3C-carborundum [F-43m, no. 216], +0.8% [110] uniaxial strain
functional: GGA-PBEsol
harmonic mean of the directional hole effective masses: 0.488 m0
energy relative to the unstrained structure: 0.774 meV/atom
tension-positive uniaxial stress: 3.560 GPa
measured: unstrained SiC (3C, F-43m): hole mass 0.45 m_e

ferroelectric lithium metaniobate, P = 8 GPa
functional: GGA-PBE
remark: doubtful
harmonic mean of the directional hole effective masses: 1.831 m0

Na2O [Fm-3m]
functional: PBE+D3(BJ)
remark: doubtful
harmonic mean of the directional hole effective masses: 5.050 m0

zinc-blende ZnS [F-43m, no. 216], P = 10 GPa
functional: revPBE+D3(BJ)
harmonic mean of the directional hole effective masses: 0.380 m0
measured: ZnS (zincblende, F-43m) at ambient pressure: hole mass 0.59 m_e (300 K)

Bi2O2Se [I4/mmm]
functional: r²SCAN
harmonic mean of the directional hole effective masses: 0.527 m0
measured: hole mass 2.41 m_e (single crystal, longitudinal, ARPES)

LiPN2 [I-42d], at 10 GPa
functional: r²SCAN
harmonic mean of the directional hole effective masses: 1.231 m0

Al4SbAs3 [I-42m]
functional: GGA-PBEsol
harmonic mean of the directional hole effective masses: 0.210 m0
G_Hill: 36.12 GPa
E_Hill: 91.79 GPa
elastic constant C11: 99.73 GPa
elastic constant C12: 50.20 GPa

wurtzite boron nitride, P = 7.5 GPa
functional: r²SCAN
harmonic mean of the directional hole effective masses: 0.666 m0

boron arsenate [I-4, no. 82], lattice fixed to that of BPO4
functional: DFT-LDA
remark: doubtful
harmonic mean of the directional hole effective masses: 2.239 m0

TiSi2C3 [I-4m2, no. 119]
functional: GGA-PBEsol
harmonic mean of the directional hole effective masses: 0.713 m0
G_Hill: 81.79 GPa
E_Hill: 215.9 GPa
elastic constant C11: 407.1 GPa
elastic constant C12: 49.04 GPa

Li8Se3O [Pm-3m, no. 221]
functional: GGA-PBE
remark: doubtful
harmonic mean of the directional hole effective masses: 0.888 m0

gallium monophosphide
functional: r²SCAN
harmonic mean of the directional hole effective masses: 0.225 m0
measured: hole mass 0.6 m_e (single value)

cristobalite-like germanium(IV) selenide [I-42d, no. 122]
functional: PBEsol+SOC
harmonic mean of the directional hole effective masses: 0.354 m0

ScAgSe2 [P-3m1], +1.5% biaxial strain in the (0001) plane
functional: DFT-LDA
harmonic mean of the directional hole effective masses: 0.232 m0

half-Heusler TaFeSb
functional: GGA-PBEsol
harmonic mean of the directional hole effective masses: 0.927 m0
G_Hill: 95.72 GPa
E_Hill: 246.4 GPa
elastic constant C11: 356.9 GPa
elastic constant C12: 111.1 GPa

CdZnS2 [P-4m2, no. 115], lattice fixed to that of CdZnSe2
functional: WC
harmonic mean of the directional hole effective masses: 0.268 m0

In2AlPAs2 [I-4m2, no. 119]
functional: DFT-LDA
harmonic mean of the directional hole effective masses: 0.108 m0

GeSi3 [P3m1, no. 156], +1.6% equibiaxial strain in (0001)
functional: GFN1-xTB (tight binding)
harmonic mean of the directional hole effective masses: 0.310 m0
energy relative to the unstrained structure: 6.043 meV/atom
mean in-plane stress σ∥ (positive = tensile): 2.611 GPa

InGaP2 [P3m1]
functional: DFT-LDA
harmonic mean of the directional hole effective masses: 0.175 m0

lead(II) titanate [P4mm, no. 99], P = 12 GPa
functional: r²SCAN
harmonic mean of the directional hole effective masses: 0.435 m0

rhombohedral sodium azide, under uniaxial strain of +3% in the [11-20] direction, other dimensions fixed
functional: r²SCAN
harmonic mean of the directional hole effective masses: 2.202 m0
energy relative to the unstrained structure: 1.337 meV/atom
tension-positive uniaxial stress: 1.179 GPa

YScInN3 [I4mm]
functional: LDA (VWN)
harmonic mean of the directional hole effective masses: 0.380 m0

hawleyite (cadmium monosulfide), -1.2% equibiaxial strain in (001)
functional: GGA-PBEsol
harmonic mean of the directional hole effective masses: 0.272 m0
energy relative to the unstrained structure: 1.276 meV/atom
mean in-plane stress σ∥ (positive = tensile): -0.595 GPa
measured: unstrained CdS (wurtzite, P63mc): hole mass 0.8 m_e

Sc2InAlN4 [R-3m]
functional: GGA-PBEsol
harmonic mean of the directional hole effective masses: 0.703 m0